Computed values

According to r²SCAN, orthorhombic LiMoPO in Pmma has a density of states within about 0.4 eV of the Fermi level of 0.559 states/eV per atom.
At the PET-OMat-S (machine-learned potential) level, hexagonal USb in P6₃/mmc (input structure: wurtzite (B4)) shows an energy of formation of 0.26 eV/atom. When USb (Fm-3m) is measured, the formation enthalpy is -138.5 kJ/mol (298.15 K, direct reaction calorimetry).
According to vdW-DF-C09, triclinic ordered Ta₀.₅Nb₀.₅Pt₇ in P-1 (remark: doubtful: it includes the strain energy of another functional's geometry) has an energy of formation of -0.41 eV/atom.
At the GGA-PBEsol level, tetragonal K₃FeO₄ in I4/mmm shows an energy of formation of -1.28 eV/atom.
According to r²SCAN, trigonal ordered In₀.₅Ga₀.₅P₀.₂₅Sb₀.₇₅ in P3m1 has a bulk modulus of 50 GPa.
At the r²SCAN level, WNi8 in I4/mmm (-2.4% uniaxial strain along [100]) shows a lattice constant c of 3.593 Å, a density of 11.14 g/cm³, a mean distance to the nearest neighbour of 2.418 Å, a shortest distance from W to its first shell of neighbours of 2.437 Å, a longest distance from W to its first shell of neighbours of 2.504 Å and a mean transverse strain of 0.739 %.
According to r²SCAN, cubic DyAgCu₄ in F-43m (+2% equibiaxial strain in (111), other strain components zero) has a spin polarisation near the Fermi level of -58.00 % and a largest spin moment on one atom of 4.642 μB.
According to GGA-PBEsol, triclinic ordered AlP₀.₅Sb₀.₅ in P1 has an energy relative to the I-42d order of 26.57 meV/atom.
According to HSE06, rhombohedral Y₂CoPd₃ in R-3m has a density of states within about 0.2 eV of the Fermi level of 0.546 states/eV per atom, a spin polarisation near the Fermi level of -36.68 % and a largest spin moment on one atom of 2.200 μB.
At the DSH level, tetragonal ordered Mg₀.₂₅Hg₀.₂₅Zn₀.₅S in I-42m shows a theoretical smallest direct gap of 3.102 eV.
According to r²SCAN, orthorhombic Y₆Ir₃CoNi₂Zn₃ in Imm2 (-2.25% [001] uniaxial strain) has a lattice constant a of 8.287 Å, a lattice constant b of 12.61 Å, a lattice constant c of 5.460 Å, a density of 8.628 g/cm³, a mean distance to the nearest neighbour of 2.616 Å and a shortest distance from Y to its first shell of neighbours of 2.816 Å.
At the GFN1-xTB (tight binding) level, 1T-PtS₂ (+3% (10-10) biaxial strain) shows a volume of 17.6 Å³/atom. As measured, unstrained PtS2 (P-3m1) has a volume of 18.26 Å³/atom (diffraction).
According to SCAN+rVV10, tetragonal Sc₂PdSb₃ in P-4m2 (+0.75% (001) biaxial strain) has a density of states within about 0.2 eV of the Fermi level of 0.622 states/eV per atom, an energy relative to the unstrained cell of 1.097 meV/atom and a mean in-plane stress, positive in tension of 1.064 GPa.
According to GGA-PBEsol, rhombohedral ordered Mg₀.₈Zn₀.₂Se in R3m has a bulk modulus of 51 GPa.
According to r2SCAN+rVV10, orthorhombic BaPb₃O₄ in Cmmm (remark: doubtful) has a hole mass (harmonic mean over directions) of 0.162 m_e.
At the HISS level, B20 RuSi (+1.5% equibiaxial strain in (111), other strain components zero) shows a theoretical smallest direct gap of 1.086 eV. As measured, unstrained RuSi (P213) has a band gap of 0.31 eV (activated resistivity).